First-principles data

Task: estimate the rev-vdW-DF2 result for ZrHfAsP(11-20) surface (P-3m1) (t<sub>film</sub> = 3.7 Å) (remark: doubtful: it includes the strain energy of another functional's geometry).
Answer: surface energy 1.54 J/m²

Q: What does WC give for TiInAg<sub>2</sub>CuSe<sub>4</sub> (P-42m)?
A: The hole mass (harmonic mean over directions) is 1.280 m_e.

Q: What does MACE-MPA-0 (machine-learned potential) give for CrNb<sub>2</sub>Ta<sub>2</sub>N<sub>5</sub>(110) surface (I4mm) (t<sub>film</sub> = 4.3 Å) (remark: not the ground state)?
A: The surface energy is 1.45 J/m².

Task: estimate the DFT-PBEsol result for Sm<sub>2</sub>OS<sub>2</sub>(010) surface (P2<sub>1</sub>/c) (t<sub>film</sub> = 3.5 Å).
Answer: largest spin moment on one atom 5.018 μB

Task: estimate the DFT-PBEsol result for Au<sub>3</sub>SrSi<sub>2</sub>(100) surface (C2/m) (t<sub>film</sub> = 14.6 Å) (remark: doubtful).
Answer: density of states within about 0.2 eV of the Fermi level 0.293 states/eV per atom

Task: estimate the DFT-r2SCAN result for a tin-for-silicon substitution (Sn<sub>Si</sub>) in Ti<sub>3</sub>C<sub>2</sub>Si (P6<sub>3</sub>/mmc) (on 1 of 8 sublattice sites).
Answer: density of states within about 0.4 eV of the Fermi level 0.299 states/eV per atom

Q: What does DFT-HSE06 give for calcium hafnate(11-20) surface (R-3) (t<sub>film</sub> = 8.3 Å)?
A: The ionization potential is 7.07 eV.

Q: What does DFT-PBEsol give for CdCaBaPAs(100) surface (Cmc2<sub>1</sub>) (t<sub>film</sub> = 6.5 Å)?
A: The ionization potential is 3.69 eV.

Task: estimate the rVV10 result for a neutral Pd-on-Ni antisite in PdNi3GeSi3 (R3) (32-atom cell, from the pure elements) (remark: doubtful: it includes the strain energy of another functional's geometry).
Answer: formation energy 0.49 eV

Q: What does optB86b-vdW give for TiRh2 (Pnma)?
A: The density of states within about 0.4 eV of the Fermi level is 0.614 states/eV per atom.

Q: What does HSE06+D3(BJ) give for a phosphorus-for-selenium substitution (P<sub>Se</sub>) (next to 2 Ta and 1 W) in WTaS<sub>3</sub>Se (P1) (on 1 of 4 sublattice sites) (remark: doubtful: it includes the strain energy of another functional's geometry)?
A: The substitution energy is 1.75 eV.

Task: estimate the r²SCAN+rVV10 result for a cobalt-for-zirconium substitution (Co<sub>Zr</sub>) in zirconium pentatelluride (Cmcm) (on 1 of 6 sublattice sites) (remark: doubtful).
Answer: substitution energy 4.70 eV

Task: estimate the DFT-r2SCAN result for body-centered cubic vanadium.
Answer: density of states within about 0.4 eV of the Fermi level 1.606 states/eV per atom

Task: estimate the mBEEF result for a neutral gold vacancy defect (Vac<sub>Au</sub>) in InCu<sub>2</sub>AuS<sub>4</sub> (I-42m) (32 atoms per supercell) (remark: doubtful: the average over energy may be far from the value at the Fermi level itself, and can even change the other way).
Answer: density of states within about 0.4 eV of the Fermi level 0.644 states/eV per atom

Q: What does DD-RSH-CAM give for Na2Ca2C3O9 (Amm2)?
A: The theoretical widest gap near the Fermi level is 9.580 eV and the theoretical gap between filled and empty levels is 9.580 eV.
When it is measured, the optical gap is 6.05 eV (powder, UV cutoff edge in diffuse reflectance).

Task: estimate the r²SCAN+rVV10 result for Mn<sub>4</sub>NbZr(10-10) surface (P-3m1) (t<sub>film</sub> = 12.5 Å).
Answer: density of states within about 0.2 eV of the Fermi level 0.781 states/eV per atom, spin polarisation near the Fermi level -9.76 % and largest spin moment on one atom 4.079 μB